Computed values

Q: What does revPBE give for LiCu3TiS4 in No. 215?
A: The a-axis lattice constant is 5.576 angstrom.
As measured, LiCu3TiS4 (P-43m) has a = 5.506 Å (single crystal, 293 K, single-crystal X-ray diffraction).